First-principles data

With WC, we obtain for Hg₂LiMg₃ (space group P4/mmm) a near-Fermi-level density of states (DOS, window half-width ≈ 0.2 eV) of 0.245 states/eV per atom.
With HSE06, we obtain for NaNi2In2 (space group C2/m) (on the lattice of SrNi2In2) a θ_D^el of 218.7 K.
With HSE06+D3, we obtain for BI3 (space group P63/m) a calculated minimum direct band gap of 4.037 eV and a direction-averaged hole mass m_h (harmonic mean) of 2.255 m_0.
With HSE06, we obtain for Ni₅Pu (space group P6/mmm) (+0.5% (0001) biaxial strain) a near-Fermi-level density of states (DOS, window half-width ≈ 0.2 eV) of 0.432 states/eV per atom, a spin polarisation near the Fermi level of 60.91 % and a largest local spin magnetic moment μ_spin of 4.325 μB.
With PET-MAD-S 1.6 (machine-learned potential), we obtain for CaIrO3-type Al2O3 (space group Cmcm) (at 4.5 GPa) an atomic volume of 8.0 Å³/atom. As measured, Al2O3 (R-3c) at ambient pressure has a volume of 8.47 Å³/atom (diffraction).
Calculations on barium fluorosilicate (BaSiF₆) (space group Fm3̄m) with PBEsol yield an electron effective mass of 0.61 m_0.
With Stillinger-Weber (force field), we obtain for CdS₂Se₂Zn₃ (space group Pmm2) an atomic volume of 22.4 Å³/atom.
With r²SCAN, we obtain for Li2PbGeS3Se (space group Cmc21) (Cm order with 39% unlike pairs) (remark: doubtful) a direction-averaged hole mass m_h (harmonic mean) of 0.694 m_0.